crystal & symmetry & case & experiment & theory & remark & result \\
\hline
CsNaAs2O6 & C2 & - & - & DFT (r2SCAN) & - & formation energy -1.62 eV/atom \\
Sm$_2$Mg$_5$Ni$_2$Cd & Amm2, no. 38 & - & - & DFT (r2SCAN) & 4f moments left out & magnetic moment 0.00 μB/atom \\
La$_2$Mg$_3$Sb$_4$ & P$\bar{3}$m1, no. 164 & - & - & r2SCAN+rVV10 & - & magnetic moment 0.00 μB/atom \\
KAuH2 & I4/mcm & - & - & r2SCAN with spin-orbit coupling & - & spin splitting at the valence edge in r2SCAN 0.000 meV; Rashba coefficient of the valence edge in r2SCAN 0.00 eV Å; spin splitting at the conduction edge in r2SCAN 0.000 meV; Rashba coefficient of the conduction edge in r2SCAN 0.00 eV Å; valley splitting of the valence edge in r2SCAN 0.000 meV \\
BaFe$_5$O$_7$ & P1, no. 1 & - & - & r2SCAN+U & - & volume 13.0 Å³/atom \\
CoF$_3$ & I4/mcm, no. 140 & element: Co & - & r2SCAN+U+V & - & mean U by linear response in r2SCAN 6.00 eV; mean V to the ligands by linear response in r2SCAN 1.44 eV \\
CaFeN2 & P-1 & - & - & DFT (r2SCAN) & - & calculated band gap 0.38 eV \\
Cs$_3$PdAuO$_4$ & P1, no. 1 & - & - & r2SCAN+rVV10 & - & bulk modulus 28 GPa \\
NpSI & Pmmn, no. 59 & - & - & r2SCAN+rVV10 & - & formation energy -1.75 eV/atom \\
CsZnAs & P6$_3$/mmc, no. 194 & - & - & r2SCAN+rVV10 & - & volume 30.1 Å³/atom \\
LiLaSi$_2$S$_6$ & P1, no. 1 & - & - & hybrid DFT (HSE06) & - & calculated band gap 3.36 eV \\
InS & R$\bar{3}$m, no. 166 & - & InS (Pnnm): density = 5.18 g/cm³ & DFT (r2SCAN) & - & density 5.13 g/cm³; energy above competing phases 107 meV/atom; cohesive energy 3.28 eV/atom \\
Ra$_2$BaAg$_3$P$_3$ & P$\bar{6}$2m, no. 189 & - & - & LAK & - & calculated excess of the least direct gap over the band gap in LAK 0.48 eV \\
RbAuBr4 & P21/c & - & formation enthalpy = -497.5 kJ/mol (isoperibol solution calorimetry) & r2SCAN+rVV10 & - & formation energy -0.85 eV/atom \\
LiSrP & P63/mmc & - & - & hybrid DFT (HSE06) & - & calculated band gap 2.08 eV \\
CsLiAs2O6 & P1 & - & - & an optimally tuned hybrid with spin-orbit coupling & - & calculated band gap 6.96 eV \\
PdF$_3$ & R$\bar{3}$, no. 148 & - & saturation moment per atom = 0.225 μB (LiSbF6 type, 4.2 K, magnetization vs 1/H) & DFT (r2SCAN) & - & magnetic moment 0.25 μB/atom \\
Cs$_2$PdBr$_5$ & Cmcm, no. 63 & - & - & r2SCAN+rVV10 & the magnetic order is undecided & magnetic moment 0.00 μB/atom \\
IrSCl3 & C2 & - & - & DD-r2SCANH with spin-orbit coupling & - & calculated band gap 3.85 eV \\
KTiF$_5$ & P6$_3$/mmc, no. 194 & - & - & DFT-PBE & - & volume 33.3 Å³/atom \\
Th$_2$AsN$_2$ & C2/m, no. 12 & - & - & DFT (r2SCAN) & - & formation energy -1.75 eV/atom \\
B$_2$AsP & P$\bar{4}$m2, no. 115 & - & - & hybrid DFT (HSE06) & - & calculated least direct gap 1.71 eV \\
CoBe$_4$C & Cmcm, no. 63 & element: Be, temperature: 1200, vacancies: 2 & - & PET-OMat, by classical dynamics & - & log10 of Be's tracer diffusion coefficient (or its upper limit) at 1200 K with 2% of its sites empty, in dynamics under a universal potential -6.35 cm²/s; activation energy of Be's diffusion with 2% of its sites empty, in dynamics under a universal potential 0.57 eV \\
Ni$_2$As & P4/nmm, no. 129 & - & - & DFT (r2SCAN) & - & density 8.61 g/cm³; cohesive energy 4.27 eV/atom; states at Fermi level 0.90 per eV per atom \\
LiSrBi & Pnma, no. 62 & - & - & DFT-PBE & - & volume 29.4 Å³/atom \\
Co$_3$Si$_4$O$_{12}$ & C2, no. 5 & - & - & r2SCAN+U & - & density 3.87 g/cm³; energy above competing phases 120 meV/atom \\
Yb$_2$AlSi$_2$ & P4/mbm, no. 127 & - & volume = 19.34 Å³/atom (diffraction) & PBEsol, at 300 K with vibrations & - & volume at 300 K with vibrations by PBEsol 19.65 Å³ per atom \\
Cs3MnBr5 & I4/mcm & - & - & r2SCAN+U+rVV10 & - & calculated band gap 4.26 eV \\
KNaZrF6 & P312 & - & - & DFT-PBE & - & calculated band gap 6.99 eV \\
CsCl-type NiGa & - & compare: structure & - & BEEF-vdW against the same structure & - & energy in BEEF-vdW above the lower structure in its try's report 38 meV per atom \\
GdSc$_2$Be$_3$Si$_3$ & P$\bar{6}$m2, no. 187 & - & - & DFT (r2SCAN) & - & bulk modulus 100 GPa \\
TlMgPS$_4$ & C2/m, no. 12 & - & - & hybrid DFT (HSE06) & - & calculated band gap 2.48 eV \\